We ran r2SCAN on hexagonal GeMnNi [P6̄2m] and found that its cell volume per atom is 13.2 Å3/atom. We ran HSE06 on rhombohedral Be₂N₂Zn [R3m] and found that its E_form is -0.70 eV atom⁻¹. When Cs2CoF6 [Fm-3m] is calculated with r2SCAN, the E_form is -2.58 eV atom⁻¹. When monoclinic CuF₆FeK [Cc] is calculated with r2SCAN, the net spin moment is 0.00 Bohr magnetons per atom. When tetragonal Cs₄Se₄Zr [P4̄2₁c] (without spin polarization) is calculated with PBE, the volumetric mass density is 3.84 g/cm^3 and the atomisation energy per atom is 3.49 eV atom⁻¹. We ran r2SCAN+rVV10 on triclinic UO(OH)Cl·H₂O [P1] (remark: the magnetic order is undecided) and found that its net spin moment is 0.25 Bohr magnetons per atom. We ran DD-r2SCANH with spin-orbit coupling on Y(OH)2F [P21/m] and found that its offset of the lowest direct gap above the band gap computed with DD-r²SCANH is 0.00 eV. When tetragonal CrH₅Rb₂ [P4/mmm] is calculated with r2SCAN, the volumetric mass density is 2.62 g/cm^3 and the atomisation energy per atom is 2.32 eV atom⁻¹. When hexagonal GaN₃Sr₃ [P6₃/m] is calculated with PBE, the net spin moment is 0.00 Bohr magnetons per atom. When ScMn3FeIr5 [I41md] is calculated with r2SCAN, the cell volume per atom is 14.2 Å3/atom. We ran r2SCAN on orthorhombic Os₂ReTa₂Zr [Pmma] and found that its net spin moment is 0.00 Bohr magnetons per atom. We ran the RPA on formation and cohesion (on PBEsol's orbitals) on orthorhombic SnSr [Cmcm] and found that its RPA cohesive energy is 3.04 eV atom⁻¹. Measurements on MoO9Te2Th (C2/c) find a volume of 14.87 Å³/atom (293 K, diffraction). When monoclinic MoO₉Te₂Th [C2/c] is calculated with r2SCAN, the cell volume per atom is 15.0 Å3/atom. When monoclinic Cu₂GdO₄ [C2/c] is calculated with r2SCAN, the net spin moment is 0.00 Bohr magnetons per atom. When orthorhombic B₄C₂MgN₂ [Pmc2₁] is calculated with r2SCAN, the cell volume per atom is 9.8 Å3/atom. When Bi2HgTiO6 [R3] is calculated with HSE06, the E_form is -1.52 eV atom⁻¹. When monoclinic Li₃LuO₃ [P2₁/c] is calculated with HSEsol, the cell volume per atom is 9.8 Å3/atom. When rutile CrO2 [P42/mnm] (double counting: following, kelvin: 600) is calculated with PBEsol+DMFT at 600 K, the smaller of the magnetic-ion shares of the valence and conduction band edge states in DMFT, taken as 0 when no gap exists or a wide band sets it is 0.0 % and the average long-lived magnetic moment of the Cr atoms from DMFT is 1.9 μ_B. When monoclinic FeNa₂O₃ [Cc] is calculated with r2SCAN+U, the calculated smallest direct band-gap energy E_g,dir is 0.96 eV. We ran r2SCAN+U on monoclinic Ge₂K₅NiO₈ [Cc] and found that its volumetric mass density is 3.00 g/cm^3 and its E_hull (compound itself excluded from the hull) is 61 meV per atom. When Mn2Ni2GeSb [I-42d] is calculated with r2SCAN, the volumetric mass density is 7.41 g/cm^3, the E_hull (compound itself excluded from the hull) is 51 meV per atom, the atomisation energy per atom is 4.00 eV atom⁻¹ and the total DOS at the Fermi energy is 0.40 per eV per atom. When orthorhombic C₂N₂O₂S₂ [P2₁2₁2] is calculated with r2SCAN+D4, the E_form is -0.15 eV atom⁻¹. When CdGeN2 [Pca21] is calculated with r2SCAN, the volumetric mass density is 6.76 g/cm^3, the E_hull (compound itself excluded from the hull) is 6 meV per atom and the atomisation energy per atom is 3.73 eV atom⁻¹. We ran r2SCAN on cubic CaGa₂O₄ [Fd3̄m] (without spin polarization) and found that its E_form is -2.37 eV atom⁻¹.